BiTaTe4 in P-6m2 | PBE+D3(BJ) | ρ: 8.817 g/cm3 | mean nearest-neighbour distance: 2.970 Å | lattice parameter a: 3.682 Å | unit-cell edge length c: 14.44 Å | average distance from the Ta site to its 6 nearest neighbors: 2.800 Å
KO4I in F-43m | DFT (PBE) | ρ: 2.542 g/cm3 | mean nearest-neighbour distance: 2.110 Å | lattice parameter a: 8.439 Å | average distance from the K site to its 12 nearest neighbors: 3.498 Å; vs lab value: KO4I (I41/a): density 3.6 g/cm³
AlYO3 in P3m1 | DFT-LDA | ρ: 4.773 g/cm3 | mean nearest-neighbour distance: 1.959 Å | lattice parameter a: 3.300 Å | unit-cell edge length c: 6.044 Å | average distance from the Al site to its 7 nearest neighbors: 2.267 Å; vs lab value: AlYO3 (perovskite, Pnma): density 5.35 g/cm³ (from unit-cell volume)
SnIn2Se4 in I-4m2 | DFT (r2SCAN) | ρ: 5.978 g/cm3 | mean nearest-neighbour distance: 2.704 Å | lattice parameter a: 5.783 Å | unit-cell edge length c: 11.04 Å | average distance from the In site to its 6 nearest neighbors: 2.823 Å
cubic BaSnO3 in Pm-3m, +1% uniaxial strain along [001] | DFT (r2SCAN) | ρ: 7.101 g/cm3 | mean nearest-neighbour distance: 2.239 Å | d_min(O–first shell): 2.063 Å | maximum first-shell bond length around oxygen: 2.088 Å | average strain perpendicular to the loading direction: -0.231 %; vs lab value: unstrained BaSnO3 (Pm-3m): density 7.24 g/cm³
Mg2ZrO4 in Fd-3m | DFT (PBE) | ρ: 4.105 g/cm3 | mean nearest-neighbour distance: 2.026 Å | lattice parameter a: 8.705 Å | average distance from the Zr site to its 4 nearest neighbors: 1.990 Å
Ga3Sb2P5 in R3m | DFT (PBE) | ρ: 4.514 g/cm3 | mean nearest-neighbour distance: 2.454 Å | lattice parameter a: 3.933 Å | unit-cell edge length c: 50.06 Å | average distance from the Sb site to its 4 nearest neighbors: 2.763 Å
aluminum orthophosphate (AlPO4) in I-4 | DFT (r2SCAN) | ρ: 2.196 g/cm3 | mean nearest-neighbour distance: 1.562 Å | lattice parameter a: 4.997 Å | unit-cell edge length c: 7.385 Å | average distance from the Al site to its 4 nearest neighbors: 1.738 Å; vs lab value: a = 4.85, c = 6.6 Å (diffraction); AlPO4 (hexagonal, P3121): density 2.59 g/cm³ (298 K)